{"compound": "CaC2-type barium dioxide", "system": "+1.5% axial strain in the [110] direction", "expt.": "unstrained BaO2 (I4/mmm): volume = 16.33 Å³/atom (diffraction)", "method": "PBEsol", "cell volume per atom [Å^3/atom]": 16}
{"compound": "HfNi5", "space_group": "Cmmm", "method": "r2SCAN", "remark": "without LO-TO splitting", "highest phonon wavenumber at q = 0 (without LO–TO splitting) [cm^-1]": 266}